formula  space group  case  method  remark  result  observed
SrMg4Pd2  P42/mnm  Ni substituting for Pd, 1 in 8  GGA-PBEsol  -  density of states within about 0.4 eV of the Fermi energy 0.432 states/eV per atom  -
orthorhombic Pd5Ag3  Imm2  -  LDA  -  density of states within about 0.4 eV of the Fermi energy 0.990 states/eV per atom  -
monoclinic AlGaIn2S6  C2/c  thallium incorporated on the gallium sublattice (TlGa), 1 in 4  HISS+SOC  -  theoretical maximum gap around the Fermi energy 2.824 eV; theoretical ε(lowest unoccupied) − ε(highest occupied) 2.824 eV  -
Y5Ir2Pb  Fmmm  Sc substituting for Y (3-fold site), 1 in 20  r²SCAN  -  density of states within about 0.4 eV of the Fermi energy 0.882 states/eV per atom  -
tetragonal Hg4SSe2Te  I-42m  neutral sulfur monovacancy (VS), 32-atom cell  HSE  -  theoretical maximum gap around the Fermi energy 0.673 eV; theoretical ε(lowest unoccupied) − ε(highest occupied) 0.673 eV  -
tetragonal MnSi2(001)  I4/mmm  7.3 Å film  BLYP+SOC  doubtful: it includes the strain energy of another functional's geometry  surface energy 0.92 J m⁻²  -
tetragonal NiRu4Zr5(110)  P4/mmm  6.8 Å film  HSE  -  WF 4.19 eV  -
hexagonal WPdP2  P6_3/mmc  sulfur incorporated on the phosphorus sublattice (SP), 1 in 16  r²SCAN  -  cell length a 3.406 angstrom; c-axis lattice parameter 12.09 angstrom; average distance from the dopant site to its 6 nearest neighbors 2.614 angstrom; ΔV/V (per-atom volumes) 0.383 %  -
orthorhombic Au3Pd4(001)  Immm  9.9 Å film  r2SCAN+D3(BJ)-ATM  -  theoretical Eg 0.00 eV  -
ZrS  P4/nmm  Mg substituting for Zr, 25% Mg  optB88-vdW  -  density of states within about 0.4 eV of the Fermi energy 0.376 states/eV per atom  -
trigonal CrSnInF6  P3  ultrathin sheet, 2 layers  r2SCAN+rVV10  doubtful  magnetic moment per atom 0.33 μB per atom  -
RhCoPd2As2  P-4m2  Fe substituting for Pd, 1 in 8  r²SCAN  doubtful: the run may have ended in a false, metastable or unconverged electronic or spin state  density of states within about 0.4 eV of the Fermi energy 0.357 states/eV per atom; DOS spin polarization near EF -26.17 %; cell spin magnetic moment 2.685 μ_B; maximum atom-resolved spin moment 3.012 μ_B  -
tetragonal Mo3WTa2N4(110)  P4mm  8.5 Å film  r²SCAN  -  average nearest-neighbor distance ⟨dNN⟩ 2.109 angstrom; height difference between the highest and lowest nuclei in the film 6.721 angstrom; closest atom–atom distance 2.037 angstrom  -
trigonal Mn3RhSe8  P-3m1  -  r²SCAN  -  density of states within about 0.4 eV of the Fermi energy 0.337 states/eV per atom; DOS spin polarization near EF 33.69 %; maximum atom-resolved spin moment 3.351 μ_B  -
tetragonal BiTb2O2  I4/mmm  -  GGA-PBEsol  -  theoretical Eg 0.00 eV  -
Hg2SO4  P2/c  neutral Hg vacancy, 28-atom cell  LDA  -  theoretical maximum gap around the Fermi energy 1.666 eV; theoretical ε(lowest unoccupied) − ε(highest occupied) 1.666 eV  -
Hf2VSi2Ge  Cmmm  -  r²SCAN  -  volume per atom 16.2 A^3/atom  -
scheelite-type VYO4  -  platinum incorporated on the vanadium sublattice (Pt(V)), 1 in 4  MVS  -  theoretical maximum gap around the Fermi energy 1.249 eV; theoretical ε(lowest unoccupied) − ε(highest occupied) 0.262 eV  VYO4 (I41/amd): optical gap 3.78 eV (at an unstated temperature, by optical absorption, on a single crystal)
monoclinic Bi2Ba5O2(010)  C2/m  8.3 Å film  HSE  -  theoretical Eg 0.22 eV  -
rhombohedral Hg3CdTe4(11-20)  R3m  6.9 Å film  GGA-PBEsol  -  electron affinity 4.06 eV  -
HfTiSe4  P2/m  -  MS-PBEl  -  density of states within about 0.4 eV of the Fermi energy 0.180 states/eV per atom  -
monoclinic Pt3PdSi8  C2/m  -  HISS  doubtful: the k-mesh, or the interpolation on it, may be too coarse  density of states within about 0.4 eV of the Fermi energy 0.228 states/eV per atom  -
monoclinic Ni5Pt2Fe3  P2/m  -  GGA-PBEsol  -  cell length a 6.214 angstrom; lattice parameter b 2.584 angstrom; c-axis lattice parameter 7.601 angstrom; crystal density 12.03 g/cc; average nearest-neighbor distance ⟨dNN⟩ 2.477 angstrom; β angle of the conventional unit cell 105.7 degrees  -
orthorhombic ZrCaO3  Pnma  lead incorporated on the calcium sublattice (PbCa), 1 in 8  HSE  -  cell length a 5.772 angstrom; lattice parameter b 8.036 angstrom; c-axis lattice parameter 5.608 angstrom; average distance from the dopant site to its 8 nearest neighbors 2.700 angstrom; ΔV/V (per-atom volumes) 1.248 %  -